First-principles data

According to PBE, Mn3Ca2O8 (No. 12) has a largest atomic moment of 2.41 μB, a magnetisation of 0.00 T and a lead of parallel spins over the best other order of -32 meV per magnetic atom. When it is measured, the ordered moment is 2 μB (for Mn, 4 K, neutron powder diffraction).
According to r2SCAN+U, Mn7Y2O10 (No. 12) has a largest atomic moment of 4.23 μB, a magnetisation of 0.00 T and a lead of parallel spins over the best other order of -60 meV per magnetic atom.
According to r2SCAN, Fe4KGeO8 (No. 143) has a largest atomic moment of 3.60 μB and a magnetisation of 0.61 T.
According to r2SCAN+U, V2Ag2F15 (No. 2) (remark: the magnetic order is undecided) has a largest atomic moment of 0.58 μB, a magnetisation of 0.04 T and a lead of parallel spins over the best other order of 0.0 meV per magnetic atom.
At the r2SCAN level, TcGaSr2O6 (No. 123) shows a largest atomic moment of 1.06 μB, a magnetisation of 0.19 T, a size of the spin polarisation at Fermi level of 100 % and a lead of parallel spins over the best other order of 20 meV per magnetic atom.
According to r2SCAN, AlMnB (No. 63) has a largest atomic moment of 2.37 μB, a magnetisation of 0.00 T, a size of the spin polarisation at Fermi level of 0.0 % and a lead of parallel spins over the best other order of -97 meV per magnetic atom.
At the r2SCAN+U level, MoVCl4F2 (No. 12) shows a largest atomic moment of 1.71 μB, a magnetisation of 0.00 T and a lead of parallel spins over the best other order of -13.2 meV per magnetic atom.
According to r2SCAN, Pd2MnO3 (No. 40) has a largest atomic moment of 3.83 μB, a magnetisation of 0.00 T and a lead of parallel spins over the best other order of -46 meV per magnetic atom.